Simulation summary

| formula | space group | case | functional | remark | result | observed |
|---|---|---|---|---|---|---|
| ordered GaP₀.₂₅As₀.₇₅ | No. 115 | Si_P defect, sublattice concentration 1/4 | r2SCAN+D4 | - | computed widest gap near the Fermi level 1.271 eV; computed gap between filled and empty levels 0.000 eV | GaP0.25As0.75 (alloy, F-43m): band gap 1.72 eV (film, photoluminescence) |
| FeB₂O₄ | No. 15 | - | r2SCAN+rVV10 | not the ground state | largest spin moment on one atom 3.611 μB | - |
| NbW₂ | No. 65 | - | HSE06 hybrid DFT | doubtful: it includes the strain energy of another functional's geometry | formation energy -0.06 eV per atom | - |
| PdNiCu₄ | No. 123 | (110) surface plane, 9.4 Å thick film | DFT (PBEsol) | - | work function 4.92 eV | - |
| LaIr | No. 194 | - | r2SCAN+SOC | - | density of states within about 0.2 eV of the Fermi level 0.415 states/eV per atom; mean Fermi velocity 3.999 10⁵ m/s | - |
| InAl5SbAs5 | Pm | - | DFT-LDA | - | energy of mixing from InAl5Sb6 and InAl5As6 in the Pm structure 19.68 meV/atom | - |
| ordered In₀.₈Ga₀.₂P₀.₂Sb₀.₈ | No. 8 | (010) surface plane, 6.7 Å thick film | r2SCAN meta-GGA | - | electron affinity 4.40 eV | - |
| Hf₂TaS₂Se₄ | No. 156 | Se_S⁰ defect (next to 3 Ta), 36-atom host supercell, chemical potentials taken from the elemental phases | r2SCAN+rVV10+SOC | doubtful: it includes the strain energy of another functional's geometry | formation energy 0.37 eV | - |
| In₃BiTe₄ | No. 139 | (100) surface plane, 12.5 Å thick film | HSE06 hybrid DFT | doubtful | density of states within about 0.2 eV of the Fermi level 0.386 states/eV per atom | - |
| zinc-blende cadmium selenide | No. 216 | (110) surface plane, 8.6 Å thick film | r2SCAN meta-GGA | - | ionization energy 6.00 eV | CdSe (wurtzite, P63mc): ionisation energy 6.62 eV ((110) face, photothreshold) |
| hexagonal boron nitride | - | Ga_B defect, doped with 3.12% gallium | HSE06 hybrid DFT | - | computed widest gap near the Fermi level 5.129 eV; computed gap between filled and empty levels 5.129 eV | undoped BN (hexagonal (h-BN), P63/mmc): band gap 5.8 eV (reflection) |
| NbW₃Mo₈ | No. 65 | - | HSE06 hybrid DFT | - | bulk modulus 289 GPa | - |
| Pd₈Cu | - | slab model of the (110) surface, ~12 Å thick ({100} of the parent cubic lattice) | DFT (PBEsol) | - | density of states within about 0.2 eV of the Fermi level 1.651 states/eV per atom | - |
| calcium ruthenium trioxide | No. 182 | Y_Ca defect, sublattice concentration 1/6 | r2SCAN meta-GGA | - | density of states within about 0.4 eV of the Fermi level 0.565 states/eV per atom | - |
| La₂IrPd | No. 225 | Fe_Ir defect, sublattice concentration 1/8 | PBEsol+DMFT | - | largest lasting moment of a d shell in the paramagnet 2.406 μB; largest instantaneous moment of a d shell 2.656 μB | - |
| LaY₅Bi₆ | No. 12 | - | r2SCAN meta-GGA | - | lattice constant a 7.816 Å; lattice constant b 13.54 Å; lattice constant c 7.820 Å; density 7.824 g/cm³; mean distance to the nearest neighbour 3.159 Å; β of the conventional cell 109.5 ° | - |